Compound & Symmetry & measured & Functional & Result \\
\hline
SrPb2SnCl8 & Pmmm & - & r2SCAN+rVV10 & calculated smallest direct gap 3.63 eV; calculated band gap including spin-orbit coupling 2.85 eV \\
RbLiMnSe$_{2}$ & I$\bar{4}$m2 & - & r2SCAN+rVV10 & calculated smallest direct gap 2.62 eV \\
CsRbSeF$_{6}$ & P3m1 & - & HSE06 & calculated smallest direct gap 6.06 eV; calculated band gap including spin-orbit coupling 5.60 eV \\
Na$_{2}$UO$_{4}$ & Pbca & - & HSE06 & calculated smallest direct gap 4.08 eV; calculated band gap including spin-orbit coupling 3.48 eV; calculated min. direct gap (incl. SOC) 3.48 eV \\
NH$_{4}$AlBP$_{2}$O$_{8}$(OH) & P2$_{1}$/c & - & HSE06 & calculated smallest direct gap 7.30 eV; calculated band gap including spin-orbit coupling 7.30 eV \\
KTlNiF$_{6}$ & P$\bar{3}$1c & - & HSE06 & calculated smallest direct gap 4.05 eV; calculated band gap including spin-orbit coupling 3.96 eV \\
SrGa$_{4}$S$_{7}$ & Pmn2$_{1}$ & - & HSE06 & calculated smallest direct gap 3.78 eV; calculated band gap including spin-orbit coupling 3.76 eV \\
Sr$_{2}$FeNbO$_{6}$ & Fm$\bar{3}$m & - & HSE06 & calculated smallest direct gap 3.56 eV \\
Cs3Ag(SeO4)2 & P-3m1 & - & HSE06 & calculated smallest direct gap 4.51 eV; calculated band gap including spin-orbit coupling 4.37 eV \\
Li$_{6}$NiO$_{4}$ & Pmmn & - & r2SCAN+U & calculated smallest direct gap 2.98 eV \\
AlH3 & R-3c & optical gap = 3.72 eV (powder, UV-vis diffuse reflectance absorption edge) & HSE06 & calculated smallest direct gap 3.59 eV; calculated band gap including spin-orbit coupling 3.46 eV \\
PdPtS2 & Pmna & - & HSE06 & calculated smallest direct gap 1.26 eV; calculated band gap including spin-orbit coupling 1.21 eV; calculated min. direct gap (incl. SOC) 1.21 eV \\
MgMo$_{2}$O$_{7}$ & P2$_{1}$/c & - & HSE06 & calculated smallest direct gap 5.11 eV; calculated band gap including spin-orbit coupling 5.11 eV \\
NaLiO & P4/nmm & - & r2SCAN & calculated smallest direct gap 4.22 eV \\
Ag2NpI6 & R3 & - & HSE06 & calculated smallest direct gap 1.64 eV \\
C$_{16}$H$_{17}$NO$_{4}$S$_{2}$ & P$\bar{1}$ & - & HSE06 & calculated smallest direct gap 3.07 eV; calculated band gap including spin-orbit coupling 3.07 eV \\
Cs$_{2}$PdNp$_{3}$O$_{12}$ & R$\bar{3}$m & - & HSE06 & calculated smallest direct gap 2.65 eV \\
CuO & I4/m & - & HSE06 & calculated smallest direct gap 3.07 eV \\
Ag2CuAuO4 & Immm & - & HSE06 & calculated smallest direct gap 1.55 eV; calculated band gap including spin-orbit coupling 1.14 eV; calculated min. direct gap (incl. SOC) 1.45 eV \\
Ba$_{2}$CaWO$_{6}$ & I4/m & band gap = 3.6 eV (powder, diffuse reflectance), optical gap = 3.6 eV (at room temperature, from the onset of optical absorption) & HSE06 & calculated smallest direct gap 4.36 eV; calculated band gap including spin-orbit coupling 4.33 eV; calculated min. direct gap (incl. SOC) 4.35 eV \\
Tl$_{3}$CeY$_{2}$S$_{6}$ & C2/m & - & HSE06 & calculated smallest direct gap 2.66 eV \\
CaSc$_{2}$Po$_{4}$ & P2/m & - & HSE06 & calculated smallest direct gap 0.64 eV; calculated band gap including spin-orbit coupling 0.00 eV \\
KSc(SeO$_{4}$)$_{2}$ & C2/m & - & HSE06 & calculated smallest direct gap 5.79 eV; calculated band gap including spin-orbit coupling 5.79 eV \\
Li$_{2}$SeO$_{4}$·H$_{2}$O & P2$_{1}$ & - & HSE06 & calculated smallest direct gap 6.41 eV; calculated band gap including spin-orbit coupling 6.40 eV \\